Calculated properties

crystal & symmetry & case & theory & remark & result & measured \\
\hline
rhombohedral BiAlO3 & R3c & - & SG4 & - & mean atomic volume 10.9 Å3/atom & - \\
Mn4Al4Si3Ge & I4mm, #107 & - & HSE06 & - & theoretical band-gap energy 0.00 eV & - \\
Cu2CdSnSSe3 & Cm, #8 & +2% uniaxial strain along [010] & PBEsol & without LO-TO splitting & highest phonon wavenumber at q = 0 (without LO–TO splitting) 305 1/cm & - \\
chalcopyrite AgAlSe2 & I-42d & at 0.5 GPa & r2SCAN & - & lowest Γ-point phonon frequency excluding acoustic modes (imaginary reported as negative) 26.08 1/cm; average high-frequency dielectric constant 6.108; directionally averaged long-wavelength refractive index 2.471 & AgAlSe2 (chalcopyrite, I-42d) at ambient pressure: refractive index = 2.47 \\
TiNb2Fe2Pd & I4mm, #107 & - & GAM & doubtful: the cells may be in different spin or electronic states, so their differences needn't come from the stated change & mixing energy relative to Ti3Fe2Pd and Nb3Fe2Pd in the P4/mmm structure 43.84 meV per atom & - \\
SrMgZn2Ga2 & P-3m1, #164 & - & r2SCAN & - & E_f -0.34 eV atom⁻¹ & - \\
NbCoSi & F-43m, #216 & +3% uniaxial strain along [111] & PET-OMat-S (machine-learned potential) & - & mean atomic volume 15.2 Å3/atom & - \\
WOCl4 & I4 & +0.5% biaxial strain in the (001) plane & LDA & - & strain energy 0.143 meV per atom; mean in-plane stress σ∥ (positive = tensile) 0.240 GPa & - \\
Sc2TeSe & R-3m & - & r2SCAN & - & ρph(300 K) in the ab plane 55.70 micro-ohm cm; e-ph resistivity at 300 K (I ∥ c) 189.6 micro-ohm cm; electron-phonon coupling constant λ 0.488; conduction-electron mean free path at 300 K 3.488 nm & - \\
Zr6NiGa2 & P-62m, #189 & at 4 GPa & HSE06 & - & mean atomic volume 19.3 Å3/atom & - \\
orthorhombic MgSiN2 & Pna21 & +2.4% uniaxial strain along [100], other dimensions held & PBEsol & without LO-TO splitting & highest phonon wavenumber at q = 0 (without LO–TO splitting) 932 1/cm & unstrained MgSiN2 (wurtzite-derived orthorhombic, Pna21): highest zone-centre phonon = 1026 cm⁻¹ (powder, Raman) \\
α-Pt2Si & - & +2.4% biaxial strain in the (100) plane, other dimensions held & r2SCAN & - & lowest Γ-point phonon frequency excluding acoustic modes (imaginary reported as negative) 117.1 1/cm & - \\
MgSiO3 & R3c, #161 & - & BLYP+D3(BJ) & - & theoretical band-gap energy 5.70 eV & MgSiO3 (enstatite, Pbca): band gap = 8.8 eV (300 K, normal-incidence specular reflectance) \\
HfTa2WC4 & Pmm2, #25 & - & r2SCAN-L & - & E_f -0.58 eV atom⁻¹ & - \\
CdSnZn2Te4 & I-4, #82 & +1.5% uniaxial strain along [001] & r2SCAN+D3(BJ)-ATM & - & mean atomic volume 33.7 Å3/atom & - \\
Hf2Cu3Ga & R-3m, #166 & - & PBEsol & - & near-Fermi-level density of states (DOS, window half-width ≈ 0.2 eV) 0.983 states/eV per atom; spin polarization around the Fermi energy 38.92 %; shear modulus (VRH average) 68.06 GPa; VRH Young's modulus 176.8 GPa; C11 241.2 GPa; C12 97.98 GPa & - \\
NbCu3 & I4/mmm, #139 & - & r2SCAN & - & density ρ 8.962 g/cc; average distance from each atom to its closest neighbor 2.574 Å; length of lattice vector a 4.204 Å; unit-cell parameter c 5.945 Å; ⟨dNN⟩ (Cu site, 12-fold coordination) 2.707 Å & - \\
CsMgAs & P4/nmm, #129 & - & PBEsol & - & ΘD (elastic) 207.3 K & - \\
YZrIn4 & F-43m, #216 & - & r2SCAN & - & mean atomic volume 23.6 Å3/atom & - \\
NiCoSe2 & R-3m, #166 & - & LDA & - & net magnetization 0.13 μ_B/atom & - \\
LaAu5 & F-43m, #216 & - & PBEsol & - & lowest Γ-point phonon frequency excluding acoustic modes (imaginary reported as negative) 34.34 1/cm; electron-phonon coupling constant λ 0.487; conduction-electron mean free path at 300 K 4.438 nm & - \\
CuAlSe2 & P42/m, #84 & - & PBEsol & - & theoretical band-gap energy 2.16 eV & CuAlSe2 (chalcopyrite, I-42d): band gap = 2.7 eV (298 K) \\
AgPdCuSn & I-4m2, #119 & - & LDA (VWN) & - & theoretical band-gap energy 0.00 eV & - \\
Hf3N2 & R3m, #160 & - & M11-L & - & near-Fermi-level density of states (DOS, window half-width ≈ 0.2 eV) 0.448 states/eV per atom & - \\
Ti4ZrRh & P4/mmm, #123 & - & r2SCAN & - & room-temperature resistivity 40.8 micro-ohm cm & - \\
LiCuInAlTeS3 & P1, #1 & - & HSE06 & - & theoretical band-gap energy 2.49 eV & - \\
Ni2AgSb & Fm-3m, #225 & on the lattice of Ni2CuSb & LDA & - & near-Fermi-level density of states (DOS, window half-width ≈ 0.2 eV) 0.427 states/eV per atom; Fermi-surface average of vF 7.348 10⁵ m/s; maximum local spin moment 0.000 Bohr magnetons & - \\
Ba3Al2WO9 & P-3m1, #164 & - & LDA & doubtful: it includes the strain energy of another functional's geometry & E_f -3.24 eV atom⁻¹ & - \\
LiTlZrF6 & P312 & -3% biaxial strain in the (0001) plane & r2SCAN & - & static dielectric constant ε0 9.3 & - \\
La3YAg4Te8 & P1, #1 & - & optB88-vdW & doubtful: it includes the strain energy of another functional's geometry & mixing energy relative to YAgTe2 and LaAgTe2 in the P212121 structure 2.916 meV per atom & - \\
Ti6Ru2Zn3Cd & I4mm, #107 & - & AM05 & - & near-Fermi-level density of states (DOS, window half-width ≈ 0.4 eV) 0.703 states/eV per atom & - \\
ZrSnS2Te2 & P3m1, #156 & - & r2SCAN+D3(BJ) & - & mean atomic volume 27.3 Å3/atom & - \\